Simulation summary

At the r²SCAN level, rutile O2Sn [P4_2/mnm, tetragonal] (+1.2% uniaxial strain along [100]) shows a volume of 12.1 Å3/atom. In the lab, unstrained O2Sn (P42/mnm) shows a volume of 11.92 Å³/atom (diffraction).

According to LDA, Mg2STe [Cm, monoclinic] has a volume of 27.2 Å3/atom.

At the PET-OMAD-S (machine-learned potential) level, GeSiVW [Pmm2, orthorhombic] shows a volume of 14.3 Å3/atom.

At the HISS level, Ir5Tl [Cmmm, orthorhombic] shows a volume of 15.0 Å3/atom.

According to MACE-MPA-0 (machine-learned potential), Cu4InSn [F-43m, cubic] has a volume of 15.7 Å3/atom.

At the HSE06 level, P2W [Immm, orthorhombic] shows a volume of 14.7 Å3/atom. When P2W (Cmc21) is measured, the volume is 14.64 Å³/atom (diffraction).

At the MS0 level, Au3Ba2Ga [Pmm2, orthorhombic] shows a volume of 27.9 Å3/atom.

At the r2SCAN+D3(BJ) level, Al6P2AsSb3 [P3m1] (-1.5% biaxial strain in the (11-20) plane) shows a volume of 24.4 Å3/atom.

According to HSE06, Mo5TaW2 [I4/mmm, tetragonal] has a volume of 15.8 Å3/atom.

At the PET-OMat-S (machine-learned potential) level, Cl6In2LaRb [R3, rhombohedral] (+0.8% biaxial strain in the (10-10) plane) shows a volume of 38.2 Å3/atom.

At the HISS level, MoTa4 [R-3m, rhombohedral] shows a volume of 17.5 Å3/atom.

At the PET-OMAD-S (machine-learned potential) level, HgMg2S3 [Cc, monoclinic] shows a volume of 23.3 Å3/atom.

At the PBEsol level, scheelite CaO4W shows a volume of 12.8 Å3/atom. In experiments on it, the volume is 13.04 Å³/atom (298 K, diffraction).

At the r²SCAN level, Al2As6BGa3 [P3m1, trigonal] (-0.8% biaxial strain in the (0001) plane) shows a volume of 21.1 Å3/atom.

At the HISS level, Hg2MgSe5Zn2 [I-4m2, tetragonal] shows a volume of 25.7 Å3/atom.

According to HSEsol, As4Ga5P [Imm2, orthorhombic] has a volume of 21.8 Å3/atom.